Computed values

Pb2ZnSe2Te (I4/mmm); PBEsol; volume per atom: 26.5 Å³ per atom
ordered Zn0.5Hg0.5S (P-4m2, No. 115); PET-OMAD-S (machine-learned potential); B_0: 67 GPa
antifluorite K2Te, (001)-plane biaxial strain: +1%; PBEsol; B_0: 14 GPa
SrBe2N2 (I4/mcm, No. 140); PET-OMAD-S (machine-learned potential); volume per atom: 11.6 Å³ per atom [observed: volume 11.93 Å³/atom (diffraction)]
AlH3 (R-3c), at 10 GPa; LDA (VWN); hole eff. mass (directional harmonic avg.): 0.734 m0
CaMg2P2 (P-3m1, No. 164); PBEsol; conduction-band effective mass: 0.39 m0
SnGeSSe (R3m), +1.5% biaxial strain in the (0001) plane; optB88-vdW; strain energy per atom: 2.706 meV/atom; mean in-plane stress σ_∥ (positive = tensile): 1.183 GPa
Zr3TiC4 (Pm-3m); PBEsol; crystallographic density D_x: 6.330 g cm⁻³; avg. NN distance r_NN: 2.297 Å; lattice parameter a: 4.594 Å; Zr–neighbour distance averaged over the 6 closest atoms: 2.297 Å; Ti–neighbour distance averaged over the 6 closest atoms: 2.297 Å
Ti3NbN4 (Pm-3m, No. 221); r2SCAN; density of states N(E) averaged over approximately E_F ± 0.2 eV: 0.425 states/eV per atom; polycrystalline shear modulus in the Voigt-Reuss-Hill approximation: 206.6 GPa; Hill-averaged Young's modulus: 505.4 GPa; elastic stiffness c11: 691.4 GPa; elastic stiffness c12: 111.3 GPa; elastic stiffness c44: 164.1 GPa
MgGeN2 (R3m, No. 160), (0001)-plane biaxial strain: -1.5%; PBE0@PBE; calculated minimum direct band gap: 2.308 eV [observed: MgGeN2 (Pna21): band gap 4.28 eV (film, optical transmittance)]
NaCl-type SrTe, under 2 GPa; LDA; volume per atom: 33.4 Å³ per atom
nickeline (NiAs) (P63/mmc), at 4 GPa; PBEsol (remark: without LO-TO splitting); highest Γ-point phonon frequency: 312 1/cm
L12 LaPd3 (Pm-3m, No. 221), (001)-plane biaxial strain: -3.6%; PBE; density of states N(E) averaged over approximately E_F ± 0.2 eV: 0.264 states/eV per atom; average Fermi velocity: 6.988 10⁵ m/s
ordered In0.5Al0.5N (P3m1, No. 156); PBEsol; polycrystalline shear modulus in the Voigt-Reuss-Hill approximation: 75.61 GPa; Hill-averaged Young's modulus: 196.4 GPa; elastic stiffness c11: 263.4 GPa; elastic stiffness c12: 110.2 GPa; elastic stiffness c13: 96.85 GPa
cubic ZrC, (001)-plane biaxial strain: +1.5%; PBEsol+SOC; density of states N(E) averaged over approximately E_F ± 0.2 eV: 0.151 states/eV per atom; average Fermi velocity: 5.355 10⁵ m/s
Nowotny–Juza LiZnAs, under 16 GPa; PBEsol (remark: without LO-TO splitting); highest Γ-point phonon frequency: 436 1/cm
AlAs; PBEsol (remark: without LO-TO splitting); highest Γ-point phonon frequency: 354 1/cm [observed: highest zone-centre phonon 363 cm⁻¹ (zinc blende, Raman)]
defect chalcopyrite HgAl2Te4; HSE06@PBE; calculated E_g: 1.86 eV
ferroelectric LiNbO3, under 16 GPa; PBE; calculated E_g: 3.72 eV [observed: LiNbO3 (R3c) at ambient pressure: band gap 4.0 eV (approximate)]
K (Im-3m, No. 229), -2.4% (110) biaxial strain, out-of-plane dimension fixed; PBE; calculated E_g: 0.00 eV [observed: unstrained K (bcc, Im-3m): band gap 0 eV (a metal, no gap)]
ordered Cs0.75Rb0.25H (Pm-3m, No. 221); PBE+D4; hole eff. mass (directional harmonic avg.): 0.637 m0; polycrystalline shear modulus in the Voigt-Reuss-Hill approximation: 8.26 GPa; Hill-averaged Young's modulus: 19.60 GPa; energy of mixing ΔE_mix (reference states: CsH and RbH, both in space group Fm-3m): 9.638 meV/atom; Poisson's ratio ν_H in the Hill approximation: 0.186; longitudinal acoustic velocity (polycrystalline average): 2.538 km/s
Ga2AlN3 (I-4m2); PBEsol; Debye temperature from elastic constants: 682.3 K
La2O2Se (P-3m1), +2.25% uniaxial strain along [0001]; PBEsol; lattice parameter a: 4.020 Å; cell parameter along the c axis: 7.253 Å; crystallographic density D_x: 6.359 g cm⁻³; avg. NN distance r_NN: 2.551 Å; shortest O–neighbor distance in the first coordination shell: 2.408 Å; longest O bond length in the first coordination shell: 2.427 Å [observed: unstrained La2O2Se (hexagonal La2O3 type, P-3m1): a = 4.07, c = 7.124 Å]
SrAlGeH (P3m1); HSE06@PBE; calculated minimum direct band gap: 1.773 eV
Cu (Fm-3m); GFN1-xTB (tight binding); volume per atom: 14.0 Å³ per atom [observed: volume 11.81 Å³/atom (diffraction)]
NaCl-type YS; PBEsol; elastic stiffness c44: 25.18 GPa; polarization-averaged intraband plasma energy: 6.955 eV; orientation-averaged ρλ product: 9.698 10⁻¹⁶ Ω m²; Poisson's ratio ν_H in the Hill approximation: 0.294; longitudinal acoustic velocity (polycrystalline average): 5.876 km/s; S-wave velocity of the polycrystalline material: 3.173 km/s [observed: C44 30 GPa, Poisson's ratio 0.284 (NaCl type, polycrystal), longitudinal speed of sound 5.79 km/s (from the elastic constants, on a single crystal), transverse speed of sound 3181 m/s (NaCl type, polycrystal)]
Ru5Pt (R32, No. 155); PBEsol; volume per atom: 13.6 Å³ per atom
CsCl-type MgPd; PET-OMAD-S (machine-learned potential); elastic stiffness c11: 91.06 GPa; elastic stiffness c12: 100.3 GPa; elastic stiffness c44: 62.77 GPa
HfTi2CN2 (P-3m1, No. 164); PBEsol; lowest optical-branch frequency at the BZ center (negative for an imaginary mode): 133.1 1/cm; ρ_ab (phonon-limited, 300 K): 14.36 micro-ohm cm; c-axis resistivity due to electron-phonon scattering at 300 K: 22.11 micro-ohm cm; electron-phonon coupling constant λ: 0.532; electron mean free path λ (300 K): 6.073 nm
KLiTe (P4/nmm, No. 129); PBEsol; lattice parameter a: 4.775 Å; cell parameter along the c axis: 7.646 Å; crystallographic density D_x: 3.308 g cm⁻³; avg. NN distance r_NN: 3.060 Å; shortest Li–neighbor distance in the first coordination shell: 2.837 Å; longest Li bond length in the first coordination shell: 2.837 Å [observed: a = 4.839, c = 7.717 Å (diffraction)]
fluorite-type SrCl2 (Fm-3m); PBEsol; B_0: 38 GPa [observed: bulk modulus 37.88 GPa (fluorite, single crystal, 300 K, adiabatic, resonance)]
ZnO (F-43m), +2.4% uniaxial strain along [110]; PBEsol on HSE06 bands + SOC; μ_n (directional avg., T = 300 K): 314.8 cm2/V·s; μ_n (∥ stress, 300 K): 328.2 cm2/V·s; mean transverse electron mobility (⊥ to the loading axis, 300 K): 308.1 cm2/V·s [observed: unstrained ZnO (adamantine, P63mc): electron mobility 200 cm²/(V s) (300 K, Hall mobility)]